[PBE] InGaZnO4 (R3m), (11-20) surface, 6.6 Å film: computed smallest direct gap = 1.736 eV; vs observed: bulk InGaZnO4 (R-3m): band gap = 3.27 eV (powder, optical gap)
[PBEsol] InSc5N6 (#12): computed smallest direct gap = 0.437 eV
[HSE06+D3(BJ)] As2Se3 (#166), two-dimensional crystal, 1L (remark: doubtful: the k-points may have missed a band edge, or a crossing of bands): computed smallest direct gap = 1.500 eV; vs observed: bulk As2Se3 (phase not stated): smallest direct gap = 2.2 eV (single crystal, optical absorption and photoconduction)
[HSEsol] HfTiO4 (P21/m): computed smallest direct gap = 5.023 eV
[HSE03] InScO3(11-20) surface (#161), 10.8 Å thick: computed smallest direct gap = 3.263 eV
[PBE0@PBE] AsSbSTe2 (R3m), sheet, 3 layers: computed smallest direct gap = 1.208 eV
[HSE06@PBE] hexagonal La2O3 (P-3m1): computed smallest direct gap = 5.826 eV; vs observed: La2O3 (C-form, Ia-3): optical gap = 5.6 eV (film, onset of strong absorption, UV absorption edge)
[r2SCAN+D3(BJ)] orthorhombic LaScO3 (Pnma): computed smallest direct gap = 4.514 eV; vs observed: band gap = 6.0 eV (onset of optical conductivity)